Simulation summary

formula, space group, case, theory, volume per atom [Å3/atom], lab value
Pt3Ga3Ge4, Im-3m, -, r2SCAN, 17.1, -
HgZnTe2, "I-42d, #122", -, r2SCAN+rVV10, 31.1, -
Ba2MgUO6, "Fm-3m, #225", -, r2SCAN, 14.8, -
Fe4Pt3Ga, "I4/mmm, #139", -, r2SCAN, 13.7, -
PtMoO4, "P21/c, #14", -, r2SCAN+U, 16.3, -
Cs2MnSe2, "P2/m, #10", -, r2SCAN+rVV10, 42.1, Cs2MnSe2 (Ibam): volume = 36.33 Å³/atom (diffraction)
Na14Li, "I4/m, #87", -, r2SCAN, 36.5, -
KHf4Nb2N9, C2/m, -, revTPSS, 15.7, -
TlAgMgCdSe4, Pc, -, r2SCAN, 28.4, -
langasite-type La3Ga5SnO14, -, -, HSE06, 13.3, volume = 13.19 Å³/atom (diffraction)
RbCu(OH)4, Amm2, -, r2SCAN+rVV10, 10.8, -
ZnNbF6, "R-3, #148", -, r2SCANh, 13.8, -
MgV2Si4O10(OH)F, "P1, #1", -, r2SCAN+U, 11.6, -
Ca2Th2Ge3, "P213, #198", spin-restricted, r2SCAN, 27.0, -
CsPa3O2N4, "C2/m, #12", -, r2SCAN+rVV10, 17.7, -
Na26ScNb7O32, "P1, #1", -, r2SCAN, 12.2, -
NdMgSi2, I41/amd, -, r2SCAN, 20.8, -
PoTe2, "P-3m1, #164", -, r2SCAN+D4, 35.8, -
GdHf3Ti8O23F, "P1, #1", -, r2SCANh, 11.7, -
CuInZrSe2S, Cmcm, -, r2SCAN+rVV10, 21.8, -
Mg2AsCl, "I-42d, #122", -, HSE06+D3, 25.0, -
Cu2ZnSiTe4, "Pmn21, #31", -, r2SCAN, 26.6, -
Zr2B3, "Cmcm, #63", -, r2SCAN, 11.6, -
Mg31SnO32, "Pm-3m, #221", -, r2SCAN, 9.5, -